Simulation summary

Compound & Space group & Case & experimental value & Theory & Atomic volume [Å^3/atom] \\
\hline
SrCuZnGe2 & I-4m2 & under biaxial strain of -0.75% in the (001) plane & - & GGA-PBE & 19.6 \\
zincblende tungsten mononitride & - & - & WN (P-6m2): volume 10.23 Å³/atom (diffraction) & DFT-LDA & 12.0 \\